K4LiI5 [R-3m] / GGA-PBEsol / static dielectric constant: 13.8
Be2Si2P3Sb [C2] / r²SCAN / formation energy: -0.28 eV per atom
AuCuSn [No. 139] / LAK / density of states within about 0.2 eV of the Fermi level: 0.270 states/eV per atom
K$_{3}$Rb$_{3}$S$_{2}$Se$_{3}$Te [No. 146] / GGA-PBEsol / bulk modulus: 16 GPa
O$_{8}$Pb$_{3}$Zr [No. 21] / SevenNet-l3i5 (machine-learned potential) / bulk modulus: 116 GPa
Be2F3I [Cm] / CAM-B3LYP / calculated smallest direct gap: 8.822 eV
SbAsO4 [I41/a] / r²SCAN / mean electron effective mass: 0.56 electron masses
BaSrAl4O8 [P-31m] / GGA-PBEsol / long-wavelength refractive index (mean over directions): 1.776 / birefringence (extraordinary less ordinary index): -0.029
CuMo$_{3}$ [No. 71] / MACE-MPA-0 (machine-learned potential) / formation energy: 0.24 eV per atom
Pt$_{2}$Ta [No. 139] / MACE-MPA-0 (machine-learned potential) / bulk modulus: 261 GPa
Hf4N2AsTe [P-6m2], on the lattice of Hf4C2AsTe / HSEsol / calculated band gap: 0.00 eV
NaSTl [No. 156] / GW (G₀W₀@HSE06) / calculated band gap: 2.69 eV
Po$_{2}$SSeZn$_{4}$ [No. 82], under uniaxial strain of +1% in the [110] direction / HSE / volume: 26.4 Å³ per atom
Ca$_{3}$Ge$_{2}$O$_{8}$Sr [No. 6], cell parameters taken from SrCa$_{3}$Sn$_{2}$O$_{8}$ / r²SCAN (remark: without LO-TO splitting) / highest zone-center phonon frequency: 635 cm⁻¹
MoNb$_{3}$ [No. 123] / r2SCAN+D3(BJ)-ATM+SOC / density of states within about 0.4 eV of the Fermi level: 1.088 states/eV per atom
AsIn$_{2}$LiTe$_{2}$ [No. 119] / PET-OMAD-S (machine-learned potential) / bulk modulus: 34 GPa
In$_{5}$Mg$_{2}$Ni$_{4}$Sn [No. 111] / HSE / volume: 19.3 Å³ per atom
InScO3 [P63/mmc] / LDA / shear modulus (Hill average): 64.66 GPa / Young's modulus (Hill average): 173.3 GPa / elastic constant C11: 287.0 GPa / elastic constant C12: 188.1 GPa / elastic constant C13: 103.5 GPa
gamma-InSe [R3m] / DD-RSH-CAM / calculated smallest direct gap: 1.477 eV [experiment: smallest direct gap 1.35 eV (rhombohedral)]
CsNaZnS2 [I-4m2] / LDA+U / static dielectric constant: 12.2
Ti4MoAl [P4/mmm], on the lattice of V4MoAl / HSE / calculated band gap: 0.00 eV
Cd4SSe2Te [P-4m2], at 6 GPa / WC / calculated band gap: 0.79 eV
Al$_{3}$InTe$_{4}$ [No. 121] / MS0 (remark: doubtful: the cell and its end members may not have kept one structure) / energy of mixing from InTe and AlTe in the I4/mcm structure: 97.24 meV/atom
CaLiP [No. 189] / r²SCAN / density: 2.222 g/cm³ / mean distance to the nearest neighbour: 2.764 Å / lattice constant a: 6.984 Å / lattice constant c: 4.140 Å / mean distance from the Li site to its 12 nearest neighbours: 2.997 Å
Rb4Na2AsP [P-6m2] / r2SCAN+D3(BJ) / hole mass (harmonic mean over directions): 1.019 m_e
Al$_{4}$As$_{5}$B [No. 160] / MN15-L / calculated smallest direct gap: 1.115 eV
MgS$_{2}$Se$_{2}$Sn$_{3}$ [No. 160] / MACE-MPA-0 (machine-learned potential) / shear modulus (Hill average): 19.62 GPa / Young's modulus (Hill average): 51.90 GPa / elastic constant C11: 72.13 GPa / elastic constant C12: 33.36 GPa / elastic constant C13: 38.71 GPa / elastic constant C33: 73.43 GPa
S$_{5}$Sn$_{4}$ [No. 87], (110) in-plane biaxial strain of +2.4% / r²SCAN / calculated band gap: 0.00 eV
Ca$_{2}$LiNaPSb [No. 6] / r²SCAN / mean electron effective mass: 0.42 electron masses
MgWRh2 [P4/mmm], +4.5% biaxial strain in the (100) plane / PET-OMAD-S (machine-learned potential) / volume: 15.6 Å³ per atom
wurtzite indium phosphide [No. 186], under uniaxial strain of +0.5% in the [1$\bar{1}$00] direction / MACE-MPA-0 (machine-learned potential) / volume: 26.7 Å³ per atom [experiment: unstrained InP (F-43m): volume 25.27 Å³/atom (diffraction)]
AgGa$_{6}$Zn [No. 123], cell parameters taken from MgZnGa$_{6}$ / PET-OMat-S (machine-learned potential) / lowest optical phonon at the zone centre (negative if imaginary): 26.99 cm⁻¹